DFT results

iron(II) fluoride in P4₂/mnm, No. 136, uniaxial strain ε = -1% along [110]; DFT (PBEsol) (remark: not the ground state); mean atomic volume 11.7 Å^3/atom [lab value: unstrained FeF2 (P42/mnm): volume 12.17 Å³/atom (diffraction)]